First-principles data

Task: estimate the r²SCAN result for the (0 1 0) face of monoclinic Ni₃Sn₃Bi (Cm) (t_film = 4.1 Å).
Answer: work function 4.40 eV

Q: What does GGA-PBE give for cubic AuBe (P2₁3)?
A: The density of states within about 0.2 eV of the Fermi level is 0.261 states/eV per atom.

Task: estimate the rev-vdW-DF2 result for a two-dimensional structure of alpha-SnSe (3 layers thick).
Answer: calculated band gap 0.68 eV
When SnSe (alpha phase, Pnma) is measured, the band gap is 1.4 eV (few layers, film, 6 layers, 4.2 K, scanning tunneling spectroscopy).

Task: estimate the GGA-PBEsol result for the (1 0 0) face of tetragonal AlPS₄ (I-4) (t_film = 5.5 Å).
Answer: surface energy 0.04 J/m²

Task: estimate the EAM (force field) result for hexagonal PdAg₃ (P-6m2).
Answer: volume 16.5 Å³ per atom

Q: What does DFT-LDA give for WVO4 (P21)?
A: The density of states within about 0.4 eV of the Fermi level is 0.442 states/eV per atom.

Q: What does GGA-PBE give for the (1 1 0) face of tetragonal SrCaPCl (P4/mmm) (t_film = 15.2 Å)?
A: The calculated band gap is 0.67 eV.

Q: What does GGA-PBE give for the (0 0 1) face of perovskite CdSnO₃ (t_film = 8.3 Å)?
A: The electron affinity is 5.89 eV.

Task: estimate the GGA-PBE result for orthorhombic YHfCoNi (Pmc2₁).
Answer: density of states within about 0.2 eV of the Fermi level 0.784 states/eV per atom

Task: estimate the GGA-PBE result for rhombohedral Y₃AlN₄ (R-3m).
Answer: calculated widest gap near the Fermi level 0.365 eV and calculated gap between filled and empty levels 0.365 eV

Task: estimate the GGA-PBE result for a two-dimensional structure of Fe₄S₂TeSe (remark: doubtful).
Answer: density of states within about 0.4 eV of the Fermi level 0.687 states/eV per atom

Task: estimate the PBE+D3(BJ) result for Na3As-type Na₃Sb.
Answer: calculated smallest direct gap 0.475 eV
Experiment gives Na3Sb (P63/mmc) a band gap of 1.1 eV (α).